According to HSE06 hybrid DFT, a neutral sodium vacancy (V$_\text{Na}$) in rhombohedral NaGdS$_{2}$ (sodium gadolinium sulfide) [R$\bar{3}$m] (28-atom cell, from the pure elements) (remark: doubtful: it includes the strain energy of another functional's geometry) has a ΔE$_{f}$ of 4.09 eV.

At the HSE06 hybrid DFT level, Hg substituting for Cd (site 2 of 3) in KLiCd3O4 [Cm] (16.7% Hg) shows a lattice parameter a of 11.89 Å, a b of 3.625 Å, a lattice constant c of 8.591 Å, an average distance from the impurity site to the 4 nearest atoms of 2.269 Å and a change in cell volume per atom of 0.844 %.

At the r2SCAN meta-GGA level, a neutral oxygen vacancy (V$_\text{O}$) (next to 2 Sn) in trigonal Ba$_{3}$AlSn$_{2}$O$_{9}$ [P$\bar{3}$m1] (30-atom cell) shows a mean radial displacement of the defect's first coordination shell (positive outward) of 0.234 Å and a largest displacement of a host atom of 0.234 Å.

At the PET-OMat-S (machine-learned potential) level, the tetragonal NiAu$_{2}$Zn$_{3}$(110) surface [P4/mmm] (8.5 Å film) shows a surface energy of 0.92 J m-2.

According to WC, the hexagonal ScAu$_{5}$(10$\bar{1}$0) surface [P$\bar{6}$2m] (17.3 Å film) (remark: doubtful: it includes the strain energy of another functional's geometry) has a surface energy of 1.50 J m-2.

According to N12, a neutral P-on-Ti antisite in TiIrP [Pnma] (24-atom cell, from the pure elements) (remark: doubtful: it includes the strain energy of another functional's geometry) has a ΔE$_{f}$ of 3.88 eV.

At the DFT (PBEsol) level, a neutral nitrogen vacancy (V$_\text{N}$) (site 3 of 3) in orthorhombic B$_{3}$N$_{2}$P [C222] (24-atom cell) shows a calculated largest energy gap near the Fermi level of 0.243 eV and a calculated E$_{LUMO}$ − E$_{HOMO}$ of 0.000 eV.

At the SCAN level, neutral sodium on the lithium site (Na$_\text{Li}$) in trigonal ordered Na$_{0.5}$Li$_{0.5}$BeP [P$\bar{3}$m1] (54-atom cell, from the pure elements) (remark: doubtful: it includes the strain energy of another functional's geometry) shows a ΔE$_{f}$ of 0.42 eV.

According to HSE06 hybrid DFT, tetragonal TaRh$_{2}$Ga [P4/mmm] has a calculated band gap E$_{g}$ of 0.00 eV.

According to r2SCAN+D4, the orthorhombic ordered CdSe$_{0.4}$Te$_{0.6}$(100) surface [Imm2] (9.0 Å film) (remark: doubtful: it includes the strain energy of another functional's geometry) has a surface energy of 0.36 J m-2.

At the HSE06 hybrid DFT level, monoclinic Zr$_{2}$TiGeO$_{8}$ [P2] shows a calculated largest energy gap near the Fermi level of 4.705 eV and a calculated E$_{LUMO}$ − E$_{HOMO}$ of 4.705 eV.

At the r2SCAN meta-GGA level, the (11-20) surface of Y2SnN [R-3m] (3.5 Å film) shows a near-Fermi-level density of states (DOS, window half-width ≈ 0.2 eV) of 0.447 states/eV per atom.

According to DFT (PBEsol), a neutral Ba vacancy (14-fold site) in Ba2AlSiP [P-1] (30-atom cell) has a mean radial displacement of the defect's first coordination shell (positive outward) of -0.071 Å and a largest displacement of a host atom of 0.333 Å.

According to MS1, triclinic ordered Si$_{0.625}$Ge$_{0.375}$N$_{2}$ [P$\bar{1}$] (remark: doubtful: it includes the strain energy of another functional's geometry) has a ΔE$_{mix}$ vs. Pa$\bar{3}$ SiN$_{2}$ and Pa$\bar{3}$ GeN$_{2}$ of 14.69 meV/atom.

At the r2SCAN meta-GGA level, a neutral Mg-on-Cu antisite in CaMg2Cu2 [C2/m] (45-atom cell) shows a near-Fermi-level density of states (DOS, window half-width ≈ 0.4 eV) of 0.429 states/eV per atom.

According to DFT (PBEsol), Mg2Cd3S3Te2 [R3m] has a G$_{VRH}$ of 15.20 GPa, an E$_{VRH}$ of 41.30 GPa, a C11 of 74.17 GPa, a C12 of 37.05 GPa and a C13 of 33.39 GPa.

At the r2SCAN+rVV10 level, the (110) face of monoclinic PbHfO$_{3}$ (lead hafnate) [C2/m] (3.7 Å film) (remark: doubtful: it includes the strain energy of another functional's geometry) shows a surface energy of 0.66 J m-2.

According to r2SCAN meta-GGA, the rhombohedral IrRh$_{2}$CoAl$_{4}$(10$\bar{1}$0) surface [R$\bar{3}$m] (4.8 Å film) has a surface energy of 2.38 J m-2.

According to r2SCAN+D3(BJ)+SOC, 6R-tantalum disulfide has a near-Fermi-level density of states (DOS, window half-width ≈ 0.4 eV) of 0.502 states/eV per atom.

At the GW (G₀W₀@r2SCAN) level, a neutral fluorine vacancy (V$_\text{F}$) in trigonal K$_{2}$PdF$_{6}$ (potassium hexafluoropalladate(IV)) [P$\bar{3}$m1] (27-atom cell) shows a calculated largest energy gap near the Fermi level of 4.996 eV and a calculated E$_{LUMO}$ − E$_{HOMO}$ of 4.996 eV.

At the HSE06 hybrid DFT level, the laurionite-type BaHOCl(010) surface (4.8 Å film) shows a calculated smallest valence-to-conduction band gap at the same k-point of 5.814 eV.

According to DFT-LDA, the cubic TiNb$_{2}$Mo(110) surface [Fm$\bar{3}$m] (6.8 Å film) has an E$_{vac}$ − E$_{F}$ of 4.76 eV.

According to DFT (PBEsol), triclinic Si$_{4}$AsN$_{3}$O$_{2}$ [P1] (remark: doubtful: the cell and its end members may not have kept one structure) has a ΔE$_{mix}$ vs. Cmc21 Si$_{2}$N$_{2}$O and Cmc21 Si$_{2}$As$_{2}$O of 170.6 meV/atom.

At the r2SCAN meta-GGA level, monoclinic MnFeIr$_{4}$Ga$_{8}$ [C2/m] shows a near-Fermi-level density of states (DOS, window half-width ≈ 0.4 eV) of 0.319 states/eV per atom, a spin polarisation near the Fermi level of -31.10 %, a G$_{VRH}$ of 50.70 GPa, an E$_{VRH}$ of 138.2 GPa, a Γ-point frequency of the computational cell's topmost phonon branch of 265.1 cm⁻¹ and a largest local spin magnetic moment μ$_{spin}$ of 3.721 μ_B.

At the r2SCAN meta-GGA level, an yttrium-for-strontium substitution (Y$_\text{Sr}$) in tetragonal SrMg$_{6}$Ag$_{2}$ [P4/mmm] (1 in 4) shows an average distance from the impurity site to the 16 nearest atoms of 3.561 Å and a change in cell volume per atom of -1.798 %.

According to PBE0, monoclinic CsHF [C2/m] has a calculated largest energy gap near the Fermi level of 8.095 eV and a calculated E$_{LUMO}$ − E$_{HOMO}$ of 8.095 eV.

According to r2SCAN meta-GGA, neutral magnesium on the cadmium site (Mg$_\text{Cd}$) (next to 4 Te) in monoclinic ordered Mg$_{0.5}$Cd$_{0.5}$Se$_{0.25}$Te$_{0.75}$ [C2] (32-atom cell) has a mean radial displacement of the defect's first coordination shell (positive outward) of -0.043 Å and a largest displacement of a host atom of 0.043 Å.

According to r2SCAN meta-GGA, a neutral lead vacancy (V$_\text{Pb}$) (site 2 of 2) in monoclinic ordered Cs$_{1.5}$Rb$_{0.5}$CdPb [Pm] (32-atom cell, from the pure elements) (remark: doubtful) has a ΔE$_{f}$ of 1.94 eV.

According to TASK, a sheet of ZrSe2 [P63mc] (2 layers) has a valence band maximum below the vacuum level of 6.07 eV. Experiment gives ZrSe2 (P-3m1) an ionisation energy of 6.12 eV (single crystal, (001) face, photoemission).

According to DFT (PBEsol), the (110) surface of HfIr5Al4 [P4/mmm] (8.4 Å film) has an E$_{vac}$ − E$_{F}$ of 4.88 eV.

At the DFT (PBEsol) level, the (100) surface of Ba3Pd2Ga2 [Immm] (10.9 Å film) shows a near-Fermi-level density of states (DOS, window half-width ≈ 0.2 eV) of 0.709 states/eV per atom.

According to r2SCAN meta-GGA, the tetragonal TaRhAl$_{2}$(110) surface [P4/mmm] (12.4 Å film) has a mean distance to the closest neighbouring atom of 2.598 Å, a distance between the top and bottom atomic planes of the slab of 10.45 Å and a minimum atomic pair distance r$_{min}$ of 2.517 Å.